First-principles data

[DFT-r2SCAN] Pb₂Ba (R3̄m, No. 166): average volume per atom = 41 Å³/atom
[rev-vdW-DF2] IrGe₂ (Fm3̄m, No. 225): average volume per atom = 18 Å³/atom
[SCAN] Ti₄Ba₃KH₄O₈ (P4/mmm, No. 123): average volume per atom = 13 Å³/atom
[HSE06+D3] Ga₂TeS₄ (I4/m, No. 87): average volume per atom = 22 Å³/atom
[r²SCAN+rVV10] Sb2Se5 (P21): average volume per atom = 29 Å³/atom
[r²SCAN+U] FeGeO₃ (Pmma, No. 51): average volume per atom = 12 Å³/atom; vs observed: FeGeO3 (C2/c): volume = 11.36 Å³/atom (diffraction)
[DFT-r2SCAN] AlMnGe (I4mm, No. 107), non-spin-polarized: average volume per atom = 13 Å³/atom; vs observed: AlMnGe (P4/nmm): volume = 15.15 Å³/atom (diffraction)
[DFT-r2SCAN] 6H-MgRbH₃: average volume per atom = 14 Å³/atom